Q: What does GGA-PBEsol give for ScInN2 (P4/mmm)?
A: The volume is 11.9 Å³/atom.

Q: What does PET-MAD-S 1.6+D3(BJ) (machine-learned potential) give for Ag2Al2Se3Te (C2)?
A: The volume is 25.6 Å³/atom.

Q: What does GGA-PBE give for ordered CsCl0.5Br0.5 (P4mm) (-0.5% biaxial strain in the (001) plane)?
A: The volume is 39.3 Å³/atom.

Q: What does DFT-LDA give for B3N2P (Imm2) (-1.6% uniaxial strain along [100])?
A: The volume is 7.4 Å³/atom.

Task: estimate the PET-OMat-S (machine-learned potential) result for MnFe2 (P-3m1).
Answer: volume 11.0 Å³/atom

Task: estimate the GGA-PBEsol result for nickel trialuminide (NiAl3) (R-3m) (+1.5% biaxial strain in the (0001) plane).
Answer: volume 14.5 Å³/atom

Q: What does MACE-MPA-0 (machine-learned potential) give for BaHfN2 (R3m)?
A: The volume is 20.2 Å³/atom.

Task: estimate the GGA-PBEsol result for AlGaAs2 (Pm).
Answer: volume 22.8 Å³/atom

Experiment gives K (Im-3m) at ambient pressure a volume of 71.77 Å³/atom (66 K, diffraction).
Q: What does PET-MAD-S 1.6 (machine-learned potential) give for body-centered cubic potassium (at 4 GPa)?
A: The volume is 46.2 Å³/atom.

Q: What does MACE-MPA-0 (machine-learned potential) give for calcium bromide chloride (CaBrCl) (P2/m) (+1.2% biaxial strain in the (001) plane)?
A: The volume is 31.8 Å³/atom.

Task: estimate the GGA-PBE result for V2SiN2S2 (P-6m2) (-0.8% biaxial strain in the (0001) plane).
Answer: volume 11.5 Å³/atom

Experimentally, PtSn4 (Ccce) has a volume of 23.39 Å³/atom (diffraction).
Q: What does GGA-PBEsol give for PtSn4 (Ccce)?
A: The volume is 23.4 Å³/atom.

Task: estimate the DFT-LDA result for O5TiW (I4mm).
Answer: volume 16.8 Å³/atom

Experimentally, ZnSe (F-43m) has a volume of 22.55 Å³/atom (diffraction).
Q: What does MACE-MPA-0 (machine-learned potential) give for zinc selenide (ZnSe)?
A: The volume is 23.7 Å³/atom.

When unstrained SnF2 (P212121) is measured, the volume is 18.11 Å³/atom (diffraction).
Q: What does GGA-PBE give for stannous fluoride (SnF2) (P41212) (-1% biaxial strain in the (110) plane)?
A: The volume is 19.6 Å³/atom.

Q: What does TPSS give for C2CdInSc (P-4m2)?
A: The volume is 17.5 Å³/atom.

Task: estimate the PBE+U result for BaFeGd2Se5 (I4/mcm).
Answer: volume 25.6 Å³/atom

Task: estimate the CHGNet 0.3.0 (machine-learned potential) result for Hf2N4TiV (P4mm) (at 2 GPa).
Answer: volume 10.5 Å³/atom

Q: What does optB88-vdW give for ordered ScTe0.5Se0.5 (R-3m)?
A: The volume is 23.1 Å³/atom.

Task: estimate the GGA-PBE result for SnGe (F-43m).
Answer: volume 29.9 Å³/atom

Task: estimate the GGA-PBEsol result for Mg6N2PSb (P4/mmm) (-2.4% uniaxial strain along [110]).
Answer: volume 15.1 Å³/atom

Task: estimate the PBE+D3(BJ) result for Bi2ClISe2 (Pmn21).
Answer: volume 29.9 Å³/atom

In experiments on LaCoO3 (Pm-3m), the volume is 11.15 Å³/atom (diffraction).
Task: estimate the r²SCAN result for cubic lanthanum cobaltite.
Answer: volume 11.1 Å³/atom

Task: estimate the PET-MAD-S 1.6 (machine-learned potential) result for InGaAs2 (R-3m).
Answer: volume 20.9 Å³/atom

Task: estimate the MACE-MPA-0 (machine-learned potential) result for ordered Si0.5Ge0.5 (C2/c) (at 1 GPa).
Answer: volume 21.5 Å³/atom

Task: estimate the r²SCAN result for LaZn3Si2 (P6/mmm) (started as P63/mcm).
Answer: volume 18.1 Å³/atom

As measured, unstrained CuNi2Sn (Fm-3m) has a volume of 13.05 Å³/atom (diffraction).
Task: estimate the GGA-PBE result for CuNi2Sn (P3m1) (-4.5% biaxial strain in the (0001) plane).
Answer: volume 12.9 Å³/atom

Q: What does GGA-PBE give for CoPt2Cu (P-6m2)?
A: The volume is 13.8 Å³/atom.

In experiments on InBi (P4/nmm), the volume is 29.88 Å³/atom (diffraction).
Q: What does WC give for indium bismuthide (InBi) (P4/nmm)?
A: The volume is 30.0 Å³/atom.

Experiment gives Sn (Fd-3m) a volume of 34.19 Å³/atom (diffraction).
Q: What does r²SCAN give for α-tin?
A: The volume is 35.3 Å³/atom.

Q: What does GGA-PBEsol give for GeHf4O16SiSn2 (P-4m2) (-1% uniaxial strain along [100]) (remark: doubtful: the cells may differ in a second way, such as a distortion that only some of them made, so their differences needn't come from the stated change)?
A: The volume is 12.1 Å³/atom.

Experimentally, Cr2O3 (R-3c) has a volume of 9.62 Å³/atom (diffraction).
Q: What does MACE-MPA-0 (machine-learned potential) give for corundum-type chromia?
A: The volume is 10.3 Å³/atom.